Task: estimate the r2SCAN+SOC result for Ta₇Mo (space group No. 10).
Answer: density of states within about 0.4 eV of the Fermi level 1.159 states/eV per atom

Task: estimate the r²SCAN result for Cd₄STe₃ (space group No. 31).
Answer: calculated widest gap near the Fermi level 1.213 eV and calculated gap between filled and empty levels 1.213 eV

Task: estimate the PET-MAD-S 1.6 (machine-learned potential) result for CsBC2F8 (space group P21/m).
Answer: volume 15 Å³ per atom
As measured, CsBC2F8 (P21/m) has a volume of 15.45 Å³/atom (diffraction).

Q: What does sX-LDA give for a vacancy-ordered double perovskite Rb₂ZrCl₆(111) slab (17.5 Å thick layer)?
A: The electron affinity is 3.2 eV.